First-principles data

r²SCAN+D3(BJ) run on TaNb2Mo2Si10 in Fmmm, (010) surface, 8.0 Å film finished: surface energy γ = 2.47 J m⁻²
PBEsol run on Sn5SiGe6 in P1, Bi-on-Sn substitution (next to 3 Ge and 1 Sn), 1 out of 10 finished: mean density of states in a window of roughly ±0.4 eV centred on EF = 0.183 states/eV per atom
HISS run on In2S3 in Pbam, 2D slab, 1-layer slab finished: calculated lowest direct bandgap = 3.353 eV, reciprocal of the direction-averaged inverse hole effective mass = 0.615 m₀ [experiment: bulk In2S3 (β, I41/amd): smallest direct gap 2.0 eV (300 K, optical)]
r2SCAN run on Sn3Ge3Si8 in P1, neutral Sn interstitial, 42-atom cell, from the pure elements (remark: doubtful: it includes the strain energy of another functional's geometry) finished: formation energy E_f = 3.84 eV
HSE06 run on Ti5Ru6Al in Immm (remark: doubtful: it includes the strain energy of another functional's geometry) finished: formation enthalpy = -1.04 eV/atom
HISS run on scheelite-type BaWO4 in I4_1/a, Lu-on-Ba substitution, 1 out of 4 (remark: doubtful) finished: total spin moment ms of the cell = 1 Bohr magnetons
r2SCAN run on V4Ru4Ni5 in I4/m, (100) surface, 9.2 Å thick finished: surface energy γ = 2.99 J m⁻²
PBEsol run on In4PAsBi2 in Amm2 finished: calculated band-gap energy = 0.00 eV
PET-OMat-S (machine-learned potential) run on ordered In0.2Al0.8N in I-4, (100) surface, 10.6 Å thick finished: surface energy γ = 3.19 J m⁻²
HISS run on YbPb in P4/mmm, (110) surface, 12.5 Å thick (remark: doubtful) finished: mean density of states in a window of roughly ±0.2 eV centred on EF = 0.386 states/eV per atom
PBE0 run on Zn3Ta2O8 in C2/c finished: calculated widest band gap in the vicinity of the Fermi level = 6.158 eV, calculated E_gap (HOMO-LUMO) = 6.158 eV [experiment: band gap 4.5 eV (powder, UV-Vis diffuse reflectance)]
HSE06 run on ordered HgSi0.5Ge0.5O3 in R-3 finished: mean atomic volume = 10.1 A^3/atom
r2SCAN run on V3Mo2Cr4 in P-3m1, (10-10) surface, 3.6 Å thick finished: surface energy γ = 3.29 J m⁻²
PBEsol run on InNiO3 in R3c, (11-20) surface, 5.2 Å thick finished: surface energy γ = 0.98 J m⁻²
HISS run on Pt4Cu3Al3 in P3m1, neutral Pt vacancy (next to 4 Al and 4 Cu), 30-atom simulation cell finished: mean density of states in a window of roughly ±0.4 eV centred on EF = 0.271 states/eV per atom
PBEsol run on SrRuCoO6 in P312, neutral O self-interstitial, relative to the pure elements, supercell of 27 atoms finished: formation energy E_f = 0.79 eV
LDA run on NpS2 in P4/nmm finished: calculated band-gap energy = 0.00 eV
HSE06 run on ScGa3Al3N7 in R3m (remark: doubtful: it includes the strain energy of another functional's geometry) finished: formation enthalpy = -0.86 eV/atom
r2SCAN run on Ir3Co in R-3m, (11-20) surface, 5.4 Å film finished: magnetic moment = 0.62 μB/atom
SCAN+rVV10 run on Al7SiP6As2 in Imm2, far pair (remark: doubtful: it includes the strain energy of another functional's geometry) finished: energy change ΔE on forming the pair from isolated defects = 0.021 eV
LDA run on In5Al2As7 in I-4m2, neutral As vacancy (site 3 of 4), 28-atom cell, from the pure elements (remark: doubtful: it includes the strain energy of another functional's geometry) finished: formation energy E_f = 2.96 eV
r2SCAN run on Rb2K4Tl2SeCl7 in C2/m, closely spaced dopants finished: energy change ΔE on forming the pair from isolated defects = -0.611 eV
r²SCAN+SOC run on SrAu2Cu in R-3m, (10-10) surface, 5.1 Å film finished: calculated band-gap energy = 0.00 eV
HSE06 run on Ir5Au in P2/m finished: calculated band-gap energy = 0.00 eV
PBEsol run on IrCo5Al2 in Amm2, Pd-on-Ir substitution, 1 out of 4 finished: mean density of states in a window of roughly ±0.4 eV centred on EF = 1.255 states/eV per atom, spin polarization P close to the Fermi level = -60.16 %, total spin moment ms of the cell = 27.36 Bohr magnetons, largest local spin magnetic moment μ_spin = 1.415 Bohr magnetons
HSE06 run on Ti5Se4 in I4/m, Y-on-Ti substitution (12-fold site), 1 out of 15 finished: mean density of states in a window of roughly ±0.4 eV centred on EF = 0.567 states/eV per atom
MS-PBEl run on AlCu in P2_1/m, (010) surface, 8.0 Å thick finished: E_vac − EF = 4.50 eV
r2SCAN run on MgZn2O3 in P2_1/m, Li-on-Zn substitution (site 2 of 2), 1 out of 8 finished: substitutional energy = 0.20 eV
PBEsol run on YSc2S3 in P-3m1, (10-10) surface, 9.6 Å thick finished: mean density of states in a window of roughly ±0.2 eV centred on EF = 0.640 states/eV per atom
HSE06 run on Al7P2AsSb4 in R3m, Pb-on-Al substitution (site 3 of 7), 1 out of 28 (remark: doubtful) finished: calculated widest band gap in the vicinity of the Fermi level = 0.208 eV, total spin moment ms of the cell = 0.500 Bohr magnetons, largest local spin magnetic moment μ_spin = 0.109 Bohr magnetons
LDA run on CrSn4Se8 in R-3m, neutral B interstitial, 26-atom simulation cell (remark: doubtful: the run may have ended in a false, metastable or unconverged electronic or spin state) finished: mean density of states in a window of roughly ±0.4 eV centred on EF = 0.581 states/eV per atom, total spin moment ms of the cell = 0.000 Bohr magnetons, largest local spin magnetic moment μ_spin = 0.000 Bohr magnetons
HSEsol run on full-Heusler Co2FeSi, As-on-Fe substitution, 1 out of 8 finished: mean density of states in a window of roughly ±0.4 eV centred on EF = 0.114 states/eV per atom, spin polarization P close to the Fermi level = 99.78 %, total spin moment ms of the cell = 45 Bohr magnetons, largest local spin magnetic moment μ_spin = 3.327 Bohr magnetons